Task: estimate the HISS result for Ba<sub>3</sub>MgFe<sub>2</sub>O<sub>9</sub> [P-3m1, No. 164].
Answer: calculated widest band gap in the vicinity of the Fermi level 1.527 eV, calculated E<sub>LUMO</sub> − E<sub>HOMO</sub> 1.527 eV and max. atomic spin moment m<sub>s</sub> 2.923 μ_B

In the lab, undoped SrSnO3 (Pnma) shows a band gap of 4.1 eV.
Task: estimate the LDA result for a Mg dopant on a Sr site in perovskite SrSnO<sub>3</sub> [Pnma, No. 62] (1 in every 8 substituted).
Answer: calculated widest band gap in the vicinity of the Fermi level 1.976 eV and calculated E<sub>LUMO</sub> − E<sub>HOMO</sub> 1.976 eV

Q: What does RS-DDH give for Sb substituting for P (site 1 of 5) in In5AlP5As [Cm] (1 in 15)?
A: The calculated widest band gap in the vicinity of the Fermi level is 1.256 eV and the calculated E<sub>LUMO</sub> − E<sub>HOMO</sub> is 1.256 eV.

Task: estimate the PBEsol result for neutral K on the Sr site (site 2 of 2) in KSr<sub>2</sub>InBr<sub>6</sub> [R3, No. 146] (supercell of 30 atoms).
Answer: calculated widest band gap in the vicinity of the Fermi level 2.740 eV and calculated E<sub>LUMO</sub> − E<sub>HOMO</sub> 0.087 eV

Task: estimate the DD-RSH-CAM result for Cr substituting for V in BaVS2O8 [R-3] (1 in 4) (remark: doubtful).
Answer: calculated widest band gap in the vicinity of the Fermi level 7.428 eV

Q: What does HSE06 give for a Ga dopant on a Mg site in K<sub>2</sub>MgC<sub>2</sub>O<sub>6</sub> [R-3m, No. 166] (1 in every 4 substituted)?
A: The calculated widest band gap in the vicinity of the Fermi level is 2.442 eV, the calculated E<sub>LUMO</sub> − E<sub>HOMO</sub> is 1.353 eV, the total magnetic moment per cell is 1 μ_B and the max. atomic spin moment m<sub>s</sub> is 0.385 μ_B.

In the lab, undoped WSe2 (layered bulk crystal, P63/mmc) shows a band gap of 1.32 eV (scanning tunnelling spectroscopy).
Q: What does DSH give for Li substituting for W in 2H-WSe2 [P63/mmc] (1 in 18)?
A: The calculated widest band gap in the vicinity of the Fermi level is 0.495 eV and the max. atomic spin moment m<sub>s</sub> is 0.130 μ_B.

Task: estimate the PBEsol result for a Eu dopant on a K site in KNbO<sub>3</sub> [P4mm, No. 99] (Eu doping level: 16.7%).
Answer: calculated widest band gap in the vicinity of the Fermi level 1.702 eV and calculated E<sub>LUMO</sub> − E<sub>HOMO</sub> 0.000 eV

Task: estimate the DD-RSH-CAM result for Sr<sub>8</sub>AuP<sub>5</sub> [I-4, No. 82].
Answer: calculated widest band gap in the vicinity of the Fermi level 1.865 eV and calculated E<sub>LUMO</sub> − E<sub>HOMO</sub> 1.865 eV

Task: estimate the r2SCAN result for a Li dopant on a Cd site in Mg<sub>2</sub>CdZn<sub>2</sub>O<sub>5</sub> [I-4m2, No. 119] (1 in every 5 substituted) (remark: doubtful: the moment doesn't fit the electron count, so bands are partly filled on this k-mesh).
Answer: calculated widest band gap in the vicinity of the Fermi level 1.983 eV and calculated E<sub>LUMO</sub> − E<sub>HOMO</sub> 0.000 eV

Task: estimate the MS1 result for a Pb dopant on a Sn site in Cu<sub>2</sub>CdSnS<sub>2</sub>Se<sub>2</sub> [C2, No. 5] (1 in every 4 substituted).
Answer: calculated widest band gap in the vicinity of the Fermi level 0.563 eV and calculated E<sub>LUMO</sub> − E<sub>HOMO</sub> 0.000 eV

Task: estimate the r2SCAN result for a N dopant on an O site (next to 2 Ge and 1 Hf) in HfSnGe<sub>2</sub>O<sub>8</sub> [Cmmm, No. 65] (1 in every 32 substituted).
Answer: calculated widest band gap in the vicinity of the Fermi level 2.091 eV and calculated E<sub>LUMO</sub> − E<sub>HOMO</sub> 2.091 eV

Task: estimate the HISS result for a Si dopant on a Sn site in SnSe<sub>5</sub> [C2/m, No. 12] (1 in every 6 substituted).
Answer: calculated widest band gap in the vicinity of the Fermi level 1.029 eV and calculated E<sub>LUMO</sub> − E<sub>HOMO</sub> 1.029 eV

Task: estimate the HSE06 result for a Cd dopant on an Al site in Al<sub>2</sub>B<sub>5</sub>N<sub>7</sub> [Cm, No. 8] (1 in every 6 substituted).
Answer: calculated widest band gap in the vicinity of the Fermi level 2.510 eV, calculated E<sub>LUMO</sub> − E<sub>HOMO</sub> 0.746 eV, total magnetic moment per cell 1 μ_B and max. atomic spin moment m<sub>s</sub> 0.196 μ_B

Q: What does r2SCAN give for a neutral N interstitial in YSc6GaN8 [Pmm2] (32-atom cell)?
A: The calculated widest band gap in the vicinity of the Fermi level is 0.241 eV and the calculated E<sub>LUMO</sub> − E<sub>HOMO</sub> is 0.000 eV.

Q: What does PBEsol give for YCd<sub>2</sub>SbO<sub>6</sub> [R3, No. 146]?
A: The calculated widest band gap in the vicinity of the Fermi level is 1.860 eV and the calculated E<sub>LUMO</sub> − E<sub>HOMO</sub> is 1.860 eV.